First-principles data

ScInPo2 (P-3m1, no. 164) / HSE06 / calculated band gap: 0.00 eV
CrAl3 (I4/mmm, no. 139), -2% axial strain in the [001] direction / PBEsol+DMFT (remark: not the ground state) / largest local d moment surviving at long times in the paramagnet: 2.003 μ_B / largest unscreened (instantaneous) d-shell local moment: 2.661 μ_B
Fe3Pt (P4/mmm) / PBEsol / magnetic moment: 2.15 μB/atom; vs expt.: Fe0.75Pt0.25 (Pm-3m): saturation moment per atom 2.15 μB
Mo2CAs (Pmm2, no. 25) / r²SCAN / formation energy from the elements: -0.01 eV per atom